LiMnP2 (P21/c) was studied in DFT (PBE), where its average volume per atom equals 13.4 A^3/atom.
Within revPBE, Lu3Sc5Te (P-62m) is found to have a computed band gap of 0.00 eV.
A two-dimensional (2D) nanosheet of CdI2 (isotropic in-plane strain of +1.5%) was studied in SevenNet-0 (machine-learned potential), where its lowest optical phonon frequency at Γ (imaginary shown as negative) equals 43.23 1/cm.
Within DFT (PBEsol), AgCu3In2 (Amm2) (+2.4% (001) biaxial strain) (remark: doubtful) is found to have a strain energy of 7.041 meV/atom.
Within DFT (PBEsol), TiTaSiGe (Pmmm) (+1% (001) biaxial strain) is found to have an average volume per atom of 15.6 A^3/atom.
Within rigid-ion Morse (force field), CaZnO2 (I4_1/amd) (remark: without LO-TO splitting) is found to have a top zone-centre optical mode of 608 1/cm.
Li6CoMnN4 (I222) (+1.5% biaxial strain in the (001) plane) was studied in DFT (PBEsol) (remark: doubtful), where its a-axis length equals 4.700 Å, its cell parameter along the b axis equals 4.823 Å, its cell parameter along the c axis equals 9.366 Å, its crystallographic density Dx equals 3.309 g/cm^3, its mean nearest-neighbour distance equals 1.970 Å and its shortest Li nearest-neighbour distance equals 2.033 Å.
MgCoTi2O6 (R3) (under uniaxial strain of +2.4% in the [1-100] direction) was studied in PET-OMat-S (machine-learned potential), where its average volume per atom equals 10.6 A^3/atom.
Within rev-vdW-DF2, MoReTe4 (C2/m) (-2.4% uniaxial strain along [010]) is found to have an a-axis length of 29.51 Å, a cell parameter along the b axis of 3.335 Å, a cell parameter along the c axis of 6.308 Å, a crystallographic density Dx of 8.627 g/cm^3, a mean nearest-neighbour distance of 2.704 Å and a shortest Re nearest-neighbour distance of 2.659 Å.
MgZn3O4 (P3m1) ((0001) biaxial strain, ε∥ = +1%, ε⊥ = 0) was studied in r2SCAN meta-GGA, where its computed smallest valence-to-conduction band gap at the same k-point equals 1.571 eV. Experimentally, MgZn3O4 (alloy, P63mc) has a band gap of 3.83 eV (film, optical absorption).
InAlPSb (Pmm2) (under uniaxial strain of +1.2% in the [001] direction) was studied in DFT (PBE), where its computed band gap equals 0.27 eV.
Within DFT-LDA, BaSrRu2O6 (P4/mmm) (-1.5% (001) biaxial strain) is found to have an average DOS within approximately ±0.2 eV of the Fermi level of 0.738 states/eV per atom.
Within r2SCAN meta-GGA, CaPb2 (P63/mmc) (-3% biaxial strain in the (0001) plane) is found to have a strain along the (0001) plane normal of 8.121 %.
Zn2SSe (P6_3mc) (+2% (0001) biaxial strain) was studied in HSE06@PBE, where its computed band gap equals 2.32 eV.
Within PBE+U, EuOs4Pb12 (Im-3) is found to have an a-axis length of 9.951 Å.
Within r2SCAN meta-GGA, LuSbO3 (R-3) is found to have an electron effective mass of 0.65 m₀.
InGa3Al2N6 (Cm) was studied in DFT-LDA, where its electron effective mass equals 0.22 m₀.
TiSnO4 (Pnc2) (under uniaxial strain of -0.8% in the [010] direction) was studied in DFT (PBE), where its longest center-to-vertex distance in the O coordination polyhedron equals 2.233 Å and its mean strain normal to the load axis equals 0.293 %.
BaLaCo2O6 (P4/mmm) was studied in DFT (PBEsol), where its average volume per atom equals 11.2 A^3/atom.
Within DFT-LDA, L10 FePt (P4/mmm) is found to have a magnetization M of 1.51 Bohr magnetons per atom. Experimentally, FePt (P4/mmm) has a net moment of 1.7 μB/atom.
Sn2SiGe3 (P3m1) (+1% (0001) biaxial strain) was studied in DFT (PBEsol), where its computed band gap equals 0.00 eV.
V2O5 (Pmmn) was studied in PET-OMAD-S (machine-learned potential) (remark: doubtful: it relaxed to a cell whose proportions differ from the given one's by over 8%), where its average volume per atom equals 12.8 A^3/atom. Measurements on it find a volume of 12.65 Å³/atom (diffraction).
Within DFT (PBE), ZnWO4 (P2/c) (+1% biaxial strain in the (100) plane) is found to have an average volume per atom of 11.6 A^3/atom. As measured, unstrained ZnWO4 (P2/c) has a volume of 11.03 Å³/atom (diffraction).
Within HSEsol, B2NAs (P-4m2) (under uniaxial strain of -1% in the [001] direction) is found to have a computed smallest valence-to-conduction band gap at the same k-point of 0.632 eV.